DFT results

1. Cd2Al2SiGeN6 in P1: DFT (PBEsol) longitudinal speed of sound in a polycrystal 7.504 km/s, transverse speed of sound in a polycrystal 4.133 km/s, elastic Debye temperature 604.0 K
2. Si3C in Imm2, on the lattice of Ge3C: DFT (r2SCAN) mean distance to the nearest neighbour 2.094 Å, mean distance from the Si site to its 4 nearest neighbours 2.308 Å
3. dichromium boride (Cr2B) in I4/mcm: hybrid DFT (HSE06) volume 9.1 Å³/atom; vs experimental value: volume 9.67 Å³/atom (diffraction)
4. SbGa3N3As in Cm: hybrid DFT (HSE06) formation energy 0.13 eV/atom